First-principles data

wurtzite AlN (space group P63mc), +3.6% uniaxial strain along [11-20] | WC | atomic volume 10.7 Å^3/atom [expt.: unstrained AlN (P63mc): volume = 10.43 Å³/atom (diffraction)]
tetragonal WSnO5 (space group I4mm), pressure: 1.5 GPa | DFT (PBE) | atomic volume 18.8 Å^3/atom
trigonal Al3GaN4 (space group P3m1), -0.8% uniaxial strain parallel to [0001] | DFT (PBEsol) | atomic volume 10.6 Å^3/atom
In2AlN3 (space group C2/m) | DFT (PBE) | atomic volume 11.7 Å^3/atom
orthorhombic MoW2Si6 (space group C222), pressure: 16 GPa | MACE-MPA-0 (machine-learned potential) | atomic volume 12.8 Å^3/atom
Hf3ZrC4 (space group P4/mmm) | DFT (PBEsol) | atomic volume 12.3 Å^3/atom
monoclinic Ti3ZrSi4 (space group Pm), pressure: 8 GPa | DFT (r2SCAN) | atomic volume 14.8 Å^3/atom
La3AgSiS7 (space group P63), -2.25% uniaxial strain along [0001] | DFT (PBEsol) | atomic volume 21.9 Å^3/atom [expt.: unstrained La3AgSiS7 (P63): volume = 22.67 Å³/atom (293 K, diffraction)]
orthorhombic InSc3N4 (space group Cmmm), +2.4% isotropic strain within the (001) plane | PET-OMat-S (machine-learned potential) | atomic volume 12.3 Å^3/atom
trigonal AgNi2Co3 (space group P-3m1) | DFT (PBE) | atomic volume 12.1 Å^3/atom
monoclinic Zn3CdSe2Te2 (space group Pm), -2.4% isotropic strain within the (001) plane | SevenNet-0 (machine-learned potential) | atomic volume 27.2 Å^3/atom
tetragonal InSc2YN4 (space group I4/mmm) | AM05 | atomic volume 12.5 Å^3/atom
cubic perovskite ZrPbO3 | DFT (PBEsol) | atomic volume 14.5 Å^3/atom [expt.: ZrPbO3 (Pbam): volume = 14.27 Å³/atom (100 K, diffraction)]
trigonal ZrHf2S6 (space group P-3m1), +0.75% uniaxial strain parallel to [1-100] | PBE+D3(BJ) | atomic volume 21.8 Å^3/atom
rhombohedral Al2In2As3P (space group R3m) | DFT (PBEsol) | atomic volume 24.8 Å^3/atom
TeMoO6 (space group P4mm) | MACE-MPA-0 (machine-learned potential) | atomic volume 14.2 Å^3/atom
LN-type SnZnO3 | rigid-ion Morse (force field) | atomic volume 11.0 Å^3/atom
monoclinic ScLaSi2O7 (space group C2), pressure: 16 GPa | SevenNet-0 (machine-learned potential) | atomic volume 11.3 Å^3/atom
orthorhombic Cd2Ca (space group Imma) | PET-OMat-S (machine-learned potential) | atomic volume 26.9 Å^3/atom
KMgBi (space group P4/nmm) | DFT (r2SCAN) | atomic volume 33.6 Å^3/atom
trigonal Cd6S4SeTe (space group P3m1) | Stillinger-Weber (force field) | atomic volume 26.7 Å^3/atom
InTaO2 (space group R-3m) | PET-OMAD-S (machine-learned potential) | atomic volume 16.3 Å^3/atom
orthorhombic HfSi (space group Cmmm) | TPSS | atomic volume 17.2 Å^3/atom [expt.: HfSi (Pnma): volume = 16.97 Å³/atom (diffraction)]
monoclinic NiPtCo2Fe4 (space group C2/m), -2% isotropic strain within the (001) plane | PET-OMat-S (machine-learned potential) | atomic volume 11.6 Å^3/atom
cubic NbHgPb3P4 (space group P-43m), pressure: 8 GPa | rev-vdW-DF2 | atomic volume 25.5 Å^3/atom
TaVO5 (space group I4mm) | DFT (PBE) | atomic volume 17.3 Å^3/atom [expt.: TaVO5 (Pnma): volume = 16.19 Å³/atom (diffraction)]
CdZnAsCl (space group R3m), at 0.5 GPa | DFT (PBEsol) | atomic volume 24.9 Å^3/atom
orthorhombic SnLi4SiSb4 (space group Amm2) | DFT (PBE) | atomic volume 24.6 Å^3/atom
monoclinic InScN2 (space group C2/m), +0.75% isotropic strain within the (001) plane | MACE-MPA-0 (machine-learned potential) | atomic volume 12.3 Å^3/atom
trigonal Ga3In5Se6S2 (space group P3m1), -0.8% uniaxial strain parallel to [0001] | PBE+D3(BJ) | atomic volume 26.6 Å^3/atom
rhombohedral NaHF2 (space group R-3m), -2.4% uniaxial strain parallel to [0001] | PBE+D3(BJ) | atomic volume 12.3 Å^3/atom [expt.: unstrained NaHF2 (R-3m): volume = 11.98 Å³/atom (diffraction)]
rhombohedral Ag5NBr2 (space group R-3m) | DFT (PBE) | atomic volume 21.8 Å^3/atom